optB88-vdW gives TiMo2NbS8 (P3m1) (-1% uniaxial strain along [1-100]) a mean atomic volume of 18.8 A^3/atom. When AuO2F6 (P-1) is measured, the volume is 13.27 Å³/atom (diffraction). r2SCAN+D3(BJ) gives AuO2F6 (P-1) a mean atomic volume of 12.5 A^3/atom.